DFT results

DFT (r2SCAN) predicts that As1 B1 N4 Si1 (No. 146) has a calculated Eg (direct) of 4.627 eV.
DFT (r2SCAN) gives Al5 Co2 Ni2 Pt1 (No. 12) (remark: doubtful: a missing or small moment may come from starting with too little spin, or none) a D(E) averaged from about 0.2 eV below to about 0.2 eV above EF of 0.558 states/eV per atom.
BEEF-vdW gives Al1 Co1 Fe1 (No. 107) an atomic volume of 12.0 Å³ per atom.
DFT (PBEsol) predicts that CdMnS2 (Cm) (-0.5% biaxial strain in the (100) plane) has an atomic volume of 22.2 Å³ per atom.
SevenNet-l3i5 (machine-learned potential) gives C2 Ca1 O6 Sn1 (No. 148) a polycrystalline shear modulus in the Voigt-Reuss-Hill approximation of 21.81 GPa, a Young's modulus (Voigt–Reuss–Hill average) of 58.56 GPa, an elastic constant C11 of 112.6 GPa, an elastic constant C12 of 52.75 GPa, an elastic constant C13 of 47.44 GPa and an elastic constant C33 of 64.71 GPa.
hybrid DFT (HSE06) predicts that Ta5 Ti3 (No. 229) has a D(E) averaged from about 0.2 eV below to about 0.2 eV above EF of 1.503 states/eV per atom.
hybrid DFT (HSE06) gives Nb1 Ta1 (No. 129) a D(E) averaged from about 0.4 eV below to about 0.4 eV above EF of 1.129 states/eV per atom.
r²SCAN+D3(BJ) gives C5H8NO3PS (No. 14) (under an applied pressure of 3 GPa) (remark: doubtful: two programs disagree under rVV10) a directionally averaged hole effective mass (harmonic mean) of 3.649 mₑ.
hybrid DFT (HSE06) gives Ac1 Cl4 K1 (No. 123) an atomic volume of 31.0 Å³ per atom.
r²SCAN+D3(BJ) predicts that C10H24Cu2N4O8 (No. 2) (remark: not the ground state) has a largest atomic spin magnetic moment of 0.639 μ_B.
vdW-DF-cx gives BaHfPd2Sb2 (P-3m1) (remark: doubtful: it includes the strain energy of another functional's geometry) a formation energy per atom of -0.85 eV per atom.
DFT-LDA gives Li1 O5 P1 V1 (No. 39) a magnetic moment of 0.12 μB/atom.
DFT (r2SCAN) gives Mn3GeSn2 (P6/mmm) (spins ferromagnetic) an atomic volume of 18.1 Å³ per atom.
PET-OMat-S (machine-learned potential) gives C4 Nb2 Ti3 (No. 12) ((010) plane strained biaxially by -3.6%) an atomic volume of 11.2 Å³ per atom.
DFT (PBEsol) gives TaZr3Co4 (Pmmm) a calculated band-gap energy of 0.00 eV.
rVV10 predicts that C10H12Cl2AgN4O2 (No. 2) (under an applied pressure of 3 GPa) has a calculated band-gap energy of 0.00 eV.
WC gives MnFeCoNi (Pmm2) (on the lattice of MnFePtNi) a D(E) averaged from about 0.4 eV below to about 0.4 eV above EF of 1.390 states/eV per atom, a spin polarization ratio near the Fermi energy of -17.54 % and a largest atomic spin magnetic moment of 3.158 μ_B.
hybrid DFT (HSE06) predicts that Hf1 Mo6 P4 (No. 187) (under an applied pressure of 1.5 GPa) has a D(E) averaged from about 0.4 eV below to about 0.4 eV above EF of 0.471 states/eV per atom.
DFT (r2SCAN) gives Ag2 Al3 Co1 (No. 123) a compression modulus of 127 GPa.
Measurements on Ru (P63/mmc) find a volume of 13.57 Å³/atom (diffraction). r²SCAN-L predicts that Ru (Pm-3n) has an atomic volume of 14.2 Å³ per atom.
DFT (PBEsol) gives Hf1 O6 Si1 Zr1 (No. 107) a formation energy per atom of -2.84 eV per atom.
PET-OMat-S (machine-learned potential) gives Co2 Hf1 P2 (No. 164) an atomic volume of 13.9 Å³ per atom.
DFT (PBEsol) gives silver indium telluride (No. 156) ((0001) plane strained biaxially by -1.6%) a strain perpendicular to the (0001) plane of 1.349 %.
DFT (PBEsol) gives Na1 O12 Pb4 Ta3 (No. 229) a formation energy per atom of -2.07 eV per atom.